Calculated properties

| Formula | Symmetry | System | Functional | Remark | Result | measured |
|---|---|---|---|---|---|---|
| ordered In0.5Ga0.5N | P-4m2, #115 | point defect V_In^{×}, biaxially strained by -0.5% in the (001) plane (ordered-cell indices), supercell of 32 atoms | DFT (PBE) | - | cell spin magnetic moment 3 μB; maximum local spin moment 0.227 μB | - |
| TaNbS2Se2 | - | sheet | DFT (PBE) | - | D(E) averaged from about 0.4 eV below to about 0.4 eV above EF 0.494 states/eV per atom | - |
| Al6C3N2 | R-3m, #166 | point defect Cl_N, sublattice concentration 1/6 | hybrid DFT (HSE06) | doubtful | calculated widest band gap in the vicinity of the Fermi level 1.304 eV; cell spin magnetic moment 0.444 μB; maximum local spin moment 0.008 μB | - |
| α-quartz GeO2 | P3121 | - | rigid-ion Morse (force field) | - | atomic volume 16.6 Å³/atom | volume 13.54 Å³/atom (298 K, diffraction) |
| face-centered cubic iridium | - | - | DFT (PBE) | - | D(E) averaged from about 0.4 eV below to about 0.4 eV above EF 1.002 states/eV per atom; Voigt–Reuss–Hill shear modulus 219.9 GPa; VRH Young's modulus 545.7 GPa; C11 585.8 GPa; C12 233.6 GPa; C44 255.1 GPa | shear modulus 209 GPa (polycrystal, 298 K), Young's modulus 524 GPa (annealed), C11 580 GPa (single crystal, 300 K), C12 242 GPa (single crystal, 300 K), C44 256 GPa (fcc, 298 K) |
| t-tellurium | - | (0001) surface, t_film = 13.9 Å | hybrid DFT (HSE06) | - | electron work function 4.79 eV | Te (A8, P3121): work function 4.76 eV (photoelectric) |
| NbSTe | R3m, #160 | freestanding sheet, 3-layer | vdW-DF-C09 | - | D(E) averaged from about 0.2 eV below to about 0.2 eV above EF 1.115 states/eV per atom | - |
| molybdenite (molybdenum disulphide) | P63/mmc, #194 | point defect P_S, doped at 1 in 16, biaxially strained by +1% in the (0001) plane | DFT-LDA | doubtful: it includes the strain energy of another functional's geometry | substitution energy E_sub 1.68 eV | - |
| Ba3SrTa2O9 | P-3m1, #164 | - | DFT (r2SCAN) | - | formation energy -3.31 eV atom⁻¹ | - |
| Si2CGe | P3m1, #156 | at a (0001) biaxial strain of +2%, indices referred to the ordered structure's axes | GFN1-xTB (tight binding) | - | D(E) averaged from about 0.4 eV below to about 0.4 eV above EF 0.211 states/eV per atom | - |
| BaPtSi | - | (001)-oriented slab, ca. 10 Å thick, in the ordered crystal's own setting, outermost Pt sites occupied by Ag | DFT (PBEsol) | - | mean nearest-neighbor separation 2.629 angstrom; height difference Δz between the highest and lowest atoms 8.460 angstrom; substituent–host NN distance in the slab 2.436 angstrom | - |
| Mn2NbVO7 | Cm, #8 | - | DFT (PBEsol) | - | formation energy -2.14 eV atom⁻¹ | - |
| thortveitite (scandium disilicate) | C2/m, #12 | (110) surface, t_film = 15.2 Å | DFT (PBE) | - | E_vac − E_VBM 7.20 eV | - |
| B6P4SbAs | C222, #21 | - | DFT (PBEsol) | - | theoretical Vickers hardness (Hv, empirical model) 20.66 GPa; aggregate compressional wave velocity VP 8.954 km s⁻¹; vt (polycrystal) 5.738 km s⁻¹; θD from elastic constants 801.5 K | - |
| alpha-tin monoselenide | Pnma, #62 | freestanding sheet, 3-layer | DFT-LDA | - | CBM depth below vacuum 4.00 eV | SnSe (orthorhombic (GeS-type, Pnma)): electron affinity 4.03 eV ((100) face, photoemission plus optical absorption) |
| Re2N | P63/mmc, #194 | - | SevenNet-0 (machine-learned potential) | - | atomic volume 11.7 Å³/atom | - |